Simulation summary

At the HISS level, the (110) face of Ga3N2P (space group #36) (thickness t = 10.2 Å) shows a theoretical electronic band gap of 3.21 eV.

At the r2SCAN level, the (11-20) face of La2NiCuGe2 (space group #187) (thickness t = 4.2 Å) shows a γ_surf of 1.27 J m-2.

According to HISS, LiC2HO2 (space group #2) has a theoretical electronic band gap of 5.10 eV.

According to HSE06, a neutral gold-on-palladium antisite (site 5 of 5) in ZrPd14Au (space group #123) (vs. pure elements, 32 atoms/cell) (remark: doubtful: it includes the strain energy of another functional's geometry) has a formation energy E_f of -0.13 eV.

According to r²SCAN+rVV10, P substituting for Ge in orthorhombic CuGeO3 (space group Pmma) (1 in 6) (remark: not the ground state) has a cell parameter a of 8.219 Å, a b of 2.929 Å, a cell length c of 4.867 Å, a ⟨d⟩ from the doped site to its 4 NNs of 1.552 Å and a relative change in mean atomic volume of 0.580 %.

At the PBEsol level, a neutral antimony-on-zinc antisite in Cs2K2ZnSb2 (space group #166) (vs. pure elements, 28 atoms/cell) shows a formation energy E_f of 0.50 eV.

At the SevenNet-l3i5 (machine-learned potential) level, a neutral vacancy on the platinum sublattice (site 2 of 3) in PtSe (space group #84) (32-atom host supercell, Pt-rich regime) shows a formation energy E_f of 0.61 eV.

According to BEEF-vdW, a substitutional germanium impurity at the gallium site in Sc4Pd2CuGa (space group #166) (sublattice concentration 1/4) has a density of electronic states g(E) within roughly 0.4 eV on either side of the Fermi level of 0.783 states/eV per atom.

At the rMS-RPBEl level, a substitutional antimony impurity at the selenium site (site 4 of 7) in HfSn3SSe7 (space group #156) (sublattice concentration 1/21) (remark: doubtful: the moment doesn't fit the electron count, so bands are partly filled on this k-mesh) shows a net magnetic moment of the simulation cell (spin only) of 0.750 μ_B and a maximum site-projected spin moment of 0.122 μ_B.

According to LDA, the (110) face of Pt5Ni4Cu (space group #123) (thickness t = 3.8 Å) has a workfunction of 5.48 eV.

Experimentally, bulk Li3TaO4 (alloy, Fm-3m) has a smallest direct gap of 4.95 eV (diffuse reflectance). According to HISS+SOC, the (010) face of lithium orthotantalate (space group #12) (thickness t = 6.1 Å) has a theoretical direct gap E_g,dir of 6.950 eV.

At the TM level, a neutral nickel-on-silicon antisite in Sc3NiGa3Si2 (space group #157) (vs. pure elements, 27 atoms/cell) (remark: doubtful: it includes the strain energy of another functional's geometry) shows a formation energy E_f of 0.06 eV.

At the BEEF-vdW level, a substitutional tin impurity at the arsenic site in Fe2Ni9As (space group #123) (sublattice concentration 1/4) shows a density of electronic states g(E) within roughly 0.4 eV on either side of the Fermi level of 0.856 states/eV per atom, a spin polarisation of the electronic states near the Fermi level of -49.05 %, a net magnetic moment of the simulation cell (spin only) of 40.39 μ_B and a maximum site-projected spin moment of 2.900 μ_B.

According to SOGGA11, PtNi2Te3Se3 (space group #146) has a density of electronic states g(E) within roughly 0.4 eV on either side of the Fermi level of 0.489 states/eV per atom.

According to PBEsol+DMFT, perovskite Ti3AlC has a largest long-lived d-shell local moment in the paramagnetic state of 0.120 μ_B and a largest equal-time local magnetic moment of any d shell of 1.602 μ_B.

At the PBEsol level, the (100) face of yttrium nickel borocarbide (space group #139) (thickness t = 7.0 Å) shows a workfunction of 4.18 eV.

At the r2SCAN level, ordered Ba0.5Ca0.5P (space group #187) shows a bulk modulus of 47 GPa.

At the PBEsol level, a substitutional lead impurity at the indium site (site 1 of 8) in ordered InP0.75Sb0.25 (space group #1) (sublattice concentration 1/16) shows a substitution energy E_sub of 1.17 eV.

At the LDA level, Pb substituting for Y in YAlO3 (space group Pnma) (1 in 8) shows a net magnetic moment of the simulation cell (spin only) of 0.931 μ_B and a maximum site-projected spin moment of 0.204 μ_B.

According to r2SCAN, the (001) surface of Zr2InN (space group Cmcm) (6.9 Å film) has an avg. NN distance r_NN of 2.407 Å, a distance between the top and bottom atomic planes of the slab of 5.086 Å and a shortest nearest-neighbor distance of 2.193 Å.

According to r2SCAN, a substitutional arsenic impurity at the tin site (site 4 of 6) in AuCuInSn3 (space group #156) (sublattice concentration 1/18) has a cell parameter a of 4.353 Å, a cell length c of 17.02 Å, a ⟨d⟩ from the doped site to its 3 NNs of 2.515 Å and a relative change in mean atomic volume of -0.511 %.

At the r2SCAN level, a substitutional boron impurity at the silicon site in zinc silicate-V (space group #74) (sublattice concentration 1/4) shows a cell parameter a of 5.652 Å, a b of 11.35 Å, a cell length c of 8.343 Å, a ⟨d⟩ from the doped site to its 4 NNs of 1.522 Å and a relative change in mean atomic volume of -3.243 %.

At the rVV10 level, a 2D sheet of Zr3VS8 (space group #166) (1 ML) shows a net spin moment of 0.08 μ_B/atom.

According to HISS, Zr3NO (space group #148) has a density of electronic states g(E) within roughly 0.2 eV on either side of the Fermi level of 0.363 states/eV per atom.